Computed values

We ran WC on the (10-10) face of L11 PtAg (6.5 Å film) and found that its N(E) within ~0.2 eV of EF is 0.623 states/eV per atom.
We ran DFT (PBEsol) on CdCl2-type CoCl2 (R-3m) and found that its net magnetization is 1.00 μ_B/atom.
We ran AM05 on FeB-type ZrSi and found that its N(E) within ~0.2 eV of EF is 0.269 states/eV per atom.
When monoclinic Pd5Pt3Ge4Si4 (Cm) is calculated with DFT (PBE), the volume is 16.0 A^3/atom.
When F substituting for O (next to 2 Ti) in TiSiN2O (Cm) (16.7% F) is calculated with DFT (PBE), the unit-cell edge length a is 5.352 Å, the unit cell dimension b is 9.635 Å, the lattice parameter c is 5.242 Å, the ⟨dNN⟩ (dopant site, 2-fold coordination) is 1.936 Å and the ΔV_atom/V_atom is 0.083 %.
We ran DFT-LDA on the (0001) surface of SiSn (R-3m) (20.6 Å film, hydrogen-capped) and found that its valence band maximum below the vacuum level is 4.62 eV.
We ran DFT (PBE) on a film with its surfaces parallel to the (010) planes of InGaAlAs3 (about 10 Å thick ({100} on the underlying tetragonal axes)) and found that its unit-cell edge length a is 4.155 Å, its unit cell dimension b is 17.67 Å, its mean nearest-neighbor separation is 2.508 Å and its thickness d from the bottommost to the topmost atom is 8.981 Å.
When a gallium substitutional on germanium (site 2 of 3) in monoclinic GeO2 (C2) (1 in 8) is calculated with DFT (PBE), the M_tot per cell is 1 μ_B and the largest atomic spin magnetic moment is 0.162 μ_B.
When the (11-20) face of rhombohedral PbSiGe2 (R3m) (6.3 Å film) is calculated with DFT (PBEsol), the N(E) within ~0.2 eV of EF is 0.547 states/eV per atom.
When monoclinic Sn2GeSeTe2 (Cm) is calculated with SCAN (remark: doubtful: it includes the strain energy of another functional's geometry), the ΔHf is -0.20 eV per atom.
When NbMn (R-3m) is calculated with DFT (PBE), the volume is 14.9 A^3/atom.
Experimentally, Pb (Fm-3m) has a work function of 4 eV (photoelectric). When the (0001) face of hexagonal close-packed Pb (14.9 Å film) is calculated with DFT (PBE), the work function is 3.78 eV.
When monoclinic BiInSe3 (C2/m) is calculated with r2SCAN+D3(BJ), the average electron effective mass is 0.29 m_0.
We ran PBEsol+U on CsRbKCrF6 (F-43m) and found that its volume is 17.6 A^3/atom.
We ran MACE-MPA-0 (machine-learned potential) on a neutral cadmium vacancy in hexagonal ScCd3 (P63/mmc) (24-atom cell, Cd-rich) and found that its energy of formation is 1.22 eV.
We ran r2SCAN+D3(BJ) on monoclinic AlIn2Ga3P6 (Cm) and found that its calculated band gap is 0.84 eV.
We ran DFT (PBE) on an indium substitutional on germanium (site 2 of 3) in monoclinic ordered Sn0.125Ge0.625Si0.25 (Cm) (10% In) and found that its N(E) within ~0.4 eV of EF is 0.187 states/eV per atom.
When monoclinic Te5Se (C2) is calculated with PBEsol+D3(BJ) (remark: doubtful: it relaxed to a cell whose proportions differ from the given one's by over 8%), the calculated band gap is 0.00 eV.
When tetragonal CuSnO2 (P4mm) is calculated with SevenNet-l3i5 (machine-learned potential) (remark: doubtful: it includes the strain energy of another functional's geometry), the ΔHf is -0.85 eV per atom.
We ran DFT (PBE) on the (11-20) face of rhombohedral TiNbC2 (R-3m) (6.2 Å film) and found that its work function is 3.92 eV.
In the lab, TaS2 (P63/mmc) shows a work function of 5.6 eV. When a free-standing 2D crystal of rhombohedral TaS2 (R-3m) (2 layers) is calculated with r2SCAN+rVV10, the work function is 5.14 eV.
Measurements on CoSi2 (Fm-3m) find a work function of 4.55 eV (polycrystal). When the (111) surface of fluorite-type CoSi2 (Fm-3m) (12.3 Å film) is calculated with DFT-LDA, the work function is 5.18 eV.
When triclinic NbTa2TiO8 (P-1) is calculated with DFT (PBEsol), the ΔHf is -2.81 eV per atom.
When orthorhombic ordered Si1.5Ge0.5C (Imm2) is calculated with PET-OMAD-S (machine-learned potential), the bulk elastic modulus is 152 GPa.